DFT results

| formula | symmetry | case | method | remark | result | measured |
|---|---|---|---|---|---|---|
| Ni₂LaP₂ | I4/mmm, No. 139 | (100)-oriented surface, 4.0 Å film | LDA | - | WF 3.76 eV | - |
| CuCoSi₂ | Pmn2₁, No. 31 | (100)-oriented surface, 10.2 Å film | PBE | doubtful: it includes the strain energy of another functional's geometry | surface energy γ 1.71 J m-2 | - |
| ZnTe | F-43m | (110) surface, 19.7 Å film | r²SCAN | - | calculated minimum direct energy gap 1.921 eV | bulk ZnTe (cubic, F-43m): band gap 2.26 eV (300 K) |
| NiFe₃O₄ | Pmmm, No. 47 | substitutional Ga impurity at the Fe site (site 1 of 2), under +1% of biaxial strain in the (001) plane ({110} on the underlying cubic axes), 8.33% Ga | PBEsol | - | unit cell dimension a 3.035 angstrom; length of lattice vector b 4.272 angstrom; c-axis length 5.869 angstrom; average distance from the dopant site to its 6 nearest neighbors 2.002 angstrom; ΔV/V (per-atom volumes) -0.012 % | - |
| FeCuOSe | P3m1, No. 156 | (112̄0)-oriented surface, 7.0 Å film | PBE | not the ground state | mean NN distance 2.039 angstrom; separation of the film's two opposite outermost atomic planes 6.551 angstrom; min. internuclear distance 1.855 angstrom | - |
| ordered In₀.₅Ga₀.₂₅Al₀.₂₅Sb | R3m, No. 160 | (112̄0)-oriented surface, 6.8 Å film | revPBE | - | valence band maximum below the vacuum level 4.50 eV | - |
| Ru₃Mo | P6₃/mmc, No. 194 | (0001)-oriented surface, 8.6 Å film | PBE | - | electronic density of states near the Fermi level (within about 0.2 eV) 1.027 states/eV per atom | - |
| Si | - | - | PBEsol | - | calculated minimum direct energy gap 2.520 eV | smallest direct gap 3.4 eV (diamond, approximate) |
| TaVCaSrO₆ | Pmmm, No. 47 | - | PBE | doubtful: the cell and its end members may not have kept one structure | energy of mixing ΔE_mix (reference states: Sr₂VTaO₆ and Ca₂VTaO₆, both in space group P4/mmm) 1.244 meV/atom | - |
| ordered Hg₀.₅Cd₀.₅Se | P3m1, No. 156 | (112̄0)-oriented surface, 6.6 Å film | PBE | - | surface energy γ 0.18 J m-2 | - |
| ordered CsPbI₀.₅Cl₁.₅Br | Fmmm, No. 69 | - | HSE06@PBE | - | calculated electronic band gap 2.11 eV | - |
| Al2PSb | R3m | (11-20) surface, 16.6 Å film | PBEsol | - | valence band maximum below the vacuum level 4.78 eV | - |
| AlInO₃ | R3, No. 146 | - | RPBE+D3 | - | volume 11.1 Å³ per atom | - |
| NaCl-type SnSe | - | - | SCAN | doubtful: it includes the strain energy of another functional's geometry | heat of formation -0.35 eV per atom | SnSe (Pnma): formation enthalpy -88.7 kJ/mol (298.15 K) |
| ordered K₀.₅Na₀.₅Ta₀.₅Nb₀.₅O₃ | Pmmm, No. 47 | - | LDA | - | volume 12.2 Å³ per atom | - |
| C15 Al₂Y | - | neutral Y vacancy, 24-atom cell | r²SCAN | - | average outward displacement of the defect's nearest neighbors 0.005 angstrom; maximum change in position of a host atom 0.223 angstrom | - |
| CaCl₂ | - | (001) film, about 10 Å thick, with Ba for the outermost Ca | PBEsol | - | CBM depth below vacuum 1.17 eV | - |
| sinoite (Si₂N₂O) | - | - | SevenNet-0 (machine-learned potential) | - | volume 12.2 Å³ per atom | volume 11.81 Å³/atom (diffraction) |
| WVTi₃Si₃ | P6₃22, No. 182 | - | optB88-vdW | - | energy of mixing ΔE_mix (reference states: Ti₃V₂Si₃ and Ti₃W₂Si₃, both in space group P63/mcm) -13.77 meV/atom | - |
| ordered BiSbS₁.₅Te₁.₅ | Cm, No. 8 | - | r²SCAN | - | calculated electronic band gap 0.21 eV | - |
| ordered AlP₀.₅As₀.₅ | R3m, No. 160 | (112̄0)-oriented surface, 9.9 Å film | rSCAN | - | valence band maximum below the vacuum level 5.81 eV | - |
| layered hexagonal AlN | - | (101̄0)-oriented surface, 8.6 Å film | HSE06@PBE | - | calculated minimum direct energy gap 2.858 eV | AlN (F-43m): smallest direct gap 5.93 eV (film, spectroscopic ellipsometry) |
| MgBr₂ | - | sheet | r²SCAN | - | mean NN distance 2.617 angstrom; thickness between the outermost atoms 3.827 angstrom; unit cell dimension a 3.839 angstrom; length of lattice vector b 6.566 angstrom; average distance between Br and its 2 nearest neighbours 2.665 angstrom | - |
| InGaAl2O6 | Cm | Hg substituting for In, 1 in 4 | PBEsol | - | unit cell dimension a 12.31 angstrom; length of lattice vector b 3.016 angstrom; c-axis length 5.856 angstrom; average distance from the dopant site to its 4 nearest neighbors 2.121 angstrom; ΔV/V (per-atom volumes) -0.723 % | - |